Simulation summary

Crystal & Space group & Case & Functional & Remark & Result & lab value \\
\hline
Mg₂AgGaTe₄ & No. 121 & - & PET-OMAD-S (machine-learned potential) & - & V/N 31.7 Å³/atom & - \\
Ca₂CdIBr₅ & No. 8 & -1.2% uniaxial strain along [010] & r2SCAN+D3(BJ) & - & d_max from Cd to its first coordination shell 2.942 Å; average transverse strain 0.326 % & - \\
CaCo₂Ge₂ & No. 139 & on the lattice of BaCo2Ge2 & HSE06 & - & calculated band-gap energy 0.00 eV & - \\
4H-germanium & - & - & r2SCAN & - & V/N 22.8 Å³/atom & Ge (Fd-3m): volume = 22.63 Å³/atom (diffraction) \\
Li₂ClBr & No. 115 & - & r2SCAN+rVV10 & - & V/N 22.2 Å³/atom & - \\
Hf₂ZrN₄ & No. 12 & - & SevenNet-l3i5 (machine-learned potential) & - & modulus of rigidity (Hill average) 98.49 GPa; E_Hill 248.8 GPa; highest zone-center phonon frequency of the computed cell 679.9 cm^-1; ΔH_mix relative to Hf₃N₄ (C2/m) and Zr₃N₄ (C2/m) -3.550 meV per atom; ν (Hill average) 0.263; v_L (polycrystal) 5.880 km s⁻¹ & - \\
RuNi & No. 164 & - & HSE06 & - & average DOS within approximately ±0.2 eV of the Fermi level 0.636 states/eV per atom; average band velocity magnitude at E_F 4.939 10⁵ m/s & - \\
RbKMgGeO₄ & No. 82 & - & optPBE-vdW & - & elastic constant C33 56.23 GPa; elastic constant C44 24.15 GPa; highest zone-center phonon frequency of the computed cell 750.1 cm^-1; ΔH_mix relative to K₂MgGeO₄ (I-4) and Rb₂MgGeO₄ (I-4) 11.05 meV per atom; ν (Hill average) 0.329; v_L (polycrystal) 4.930 km s⁻¹ & - \\
TaBiO5 & C2/c & on the lattice of VBiO5 & DD-r2SCANH & - & calculated direct gap E_g,dir 3.662 eV & - \\
Hf₅TiSn₂ & No. 139 & - & LDA & - & average DOS within approximately ±0.4 eV of the Fermi level 1.129 states/eV per atom & - \\
Cs₃PS₃ & No. 160 & -0.75% uniaxial strain along [1-100] & MACE-MPA-0 (machine-learned potential) & - & V/N 35.8 Å³/atom & - \\
Ge5Si2C & Cmm2 & - & LDA & doubtful: it includes the strain energy of another functional's geometry & ΔE_f 0.26 eV/atom & - \\
aluminium sulphide & No. 12 & - & RS-DDH & - & calculated band-gap energy 2.68 eV & Al2S3 (P61): band gap = 4.1 eV \\
vulcanite copper(II) telluride & No. 59 & - & HSE06+D3(BJ) & - & average band velocity magnitude at E_F 8.596 10⁵ m/s & - \\
MgZnSe₂ & No. 156 & - & MACE-MPA-0 (machine-learned potential) & - & bulk modulus B_0 50 GPa & - \\
LiCuGa₂S₄ & No. 121 & - & r2SCAN & - & highest zone-center phonon frequency of the computed cell 423.0 cm^-1 & - \\
MgGa4O7 & C2/c & - & TASK & - & calculated band-gap energy 4.64 eV & - \\
VPd₂ & No. 71 & -0.8% uniaxial strain along [001] & HSE06 & - & minimum optical phonon frequency ω_min at the Γ point (imaginary modes negative) 136.5 cm^-1 & - \\
CoRh₃O₈ & No. 166 & - & rVV10 & - & V/N 11.4 Å³/atom & - \\
calcium metagermanate perovskite & No. 62 & - & GW (G₀W₀@HSE06) & - & calculated band-gap energy 4.98 eV & - \\
B₅P₂AsBi₂ & No. 5 & - & PBEsol & - & ΔE_f 0.21 eV/atom & - \\
Ag₂CdPbTe₄ & No. 121 & - & SevenNet-l3i5 (machine-learned potential) & - & ΔE_f -0.19 eV/atom & - \\
BaBiPO₆ & No. 149 & - & MACE-MPA-0 (machine-learned potential) & - & ΔE_f -1.93 eV/atom & - \\
Na₃Sr₃AsSb₂ & No. 189 & on the lattice of Na3Ba3AsSb2 & HSE06 & - & calculated direct gap E_g,dir 1.246 eV & - \\
In₄GaP₄As & No. 119 & at 2 GPa & r2SCAN & - & calculated band-gap energy 1.03 eV & - \\
Ba₂ZrSnO₆ & No. 123 & - & PBEsol & doubtful & hole eff. mass (directional harmonic avg.) 1.338 m_0 & - \\
La5Cu & P4/mmm & - & SevenNet-l3i5 (machine-learned potential) & - & highest zone-center phonon frequency of the computed cell 89.31 cm^-1 & - \\
Ta3Zr2CN4 & P3m1 & - & PBEsol & - & resistivity ρ at 300 K 38.6 μΩ cm & - \\
SrMgTi₂N₄ & No. 99 & - & r2SCAN & - & V/N 13.5 Å³/atom & - \\
Te₂SeSO₈ & No. 8 & - & r2SCAN & without LO-TO splitting & highest optical phonon frequency at Γ 974 cm^-1 & - \\
Rb₂Au₆SiGe & No. 160 & - & LDA & - & ΔH_mix relative to RbAu₃Si (R3m) and RbAu₃Ge (R3m) -1.366 meV per atom & - \\
LaBr₂I & No. 63 & - & HSE06 & doubtful: it relaxed to a cell whose proportions differ from the given one's by over 8% & conduction-band effective mass 1.31 m_0 & - \\